Calculated properties

[HSE] ordered Mg0.4Zn0.6Se0.8Te0.2 (R3m): calculated VBM–CBM gap = 1.55 eV
[rVV10] 2H-TaTe2 (P6_3/mmc): calculated VBM–CBM gap = 0.00 eV; vs observed: TaTe2 (C2/m): band gap = 0 eV (metallic, no gap)
[HSE] tetragonal Ge3Ru2, -1.5% (001) biaxial strain: calculated VBM–CBM gap = 0.85 eV; vs observed: unstrained Ge3Ru2 (tetragonal (high-temperature), P-4c2): band gap = 0.34 eV (high-temperature phase, from resistivity, resistivity vs temperature)
[HSE] ordered In0.5Al0.5P0.25As0.75 (R3m): calculated VBM–CBM gap = 1.50 eV
[HSE] ε1-Cu3Ge (Pmmn), uniaxial strain ∥ [001]: -1.5%: calculated VBM–CBM gap = 0.00 eV
[DD-PBE0] Ba4SbCl5 (Immm): calculated VBM–CBM gap = 2.74 eV
[HSE] BaLaBS4 (C2/m): calculated VBM–CBM gap = 2.99 eV
[mTASK] BiNa2Te4Y (P2/m): calculated VBM–CBM gap = 2.46 eV
[DD-RSH-CAM] MgTe (F-43m), +2.4% biaxial strain in (001), no Poisson relaxation: calculated VBM–CBM gap = 3.34 eV; vs observed: unstrained MgTe (F-43m): band gap = 3.67 eV (2 K)
[rMS-RPBEl] GePd3Sr2 (R-3m): calculated VBM–CBM gap = 0.00 eV
[PBEsol+D3(BJ)] BaLi3 (Pmmm), using the BaMg3 cell parameters: calculated VBM–CBM gap = 0.00 eV
[r²SCAN] HfO4Sr2 (Pbam), +3% (001) biaxial strain: calculated VBM–CBM gap = 3.95 eV
[DD-r2SCANH] S3Se3Sn2Zr (P3m1), +0.5% (0001) biaxial strain: calculated VBM–CBM gap = 1.51 eV
[DFT-LDA] CN3TaW3 (Pmm2), using the VW3CN3 cell parameters: calculated VBM–CBM gap = 0.00 eV
[GGA-PBEsol] RbInS2 (R-3m): calculated VBM–CBM gap = 1.82 eV
[HSE03] BiGa2O8Sb (Cmmm): calculated VBM–CBM gap = 1.38 eV
[HSE] ordered CdS0.4Se0.6 (R3m), -0.5% (0001) biaxial strain: calculated VBM–CBM gap = 1.53 eV
[evGW0@r2SCAN] ordered AlTlS0.5Se1.5 (P3m1): calculated VBM–CBM gap = 0.40 eV
[SOGGA] O8PbSi2Sn (P2/m): calculated VBM–CBM gap = 0.83 eV
[DD-PBE0] Mo2Se2Te4W (P-6m2), -3% (0001) biaxial strain: calculated VBM–CBM gap = 0.85 eV
[HSE] Si2GeC (Cm): calculated VBM–CBM gap = 1.49 eV
[optPBE-vdW] CuFePd2 (P4/mmm), uniaxial strain ∥ [001]: -1.5%: calculated VBM–CBM gap = 0.00 eV
[HSE] CuLa3Ni (Cmcm): calculated VBM–CBM gap = 0.00 eV
[HSE12s] Ni2Sc2Te (P-6m2): calculated VBM–CBM gap = 0.00 eV
[GW (G0W0@PBE)] CsLiTe (P4/nmm): calculated VBM–CBM gap = 3.49 eV
[evGW0@r2SCAN] GaAlBP3 (P3m1), +0.75% biaxial strain in the (0001) plane: calculated VBM–CBM gap = 1.93 eV
[HSE] Ag2PbS3 (Cmc2_1): calculated VBM–CBM gap = 0.37 eV
[HSE] In2O3 (C2/m): calculated VBM–CBM gap = 2.10 eV; vs observed: In2O3 (Ia-3): optical gap = 3.7 eV (roughly, the onset of strong absorption, above a weak onset, at an unstated temperature)
[rSCAN] Sc2CH2 (P-3m1): calculated VBM–CBM gap = 0.00 eV
[HISS] ordered Sr3Al2As2.5P1.5 (P1): calculated VBM–CBM gap = 2.15 eV
[HSE] I6K2LiY (Fm-3m): calculated VBM–CBM gap = 4.02 eV
[HSE] Mg3Cu2Zn (Cmmm): calculated VBM–CBM gap = 0.00 eV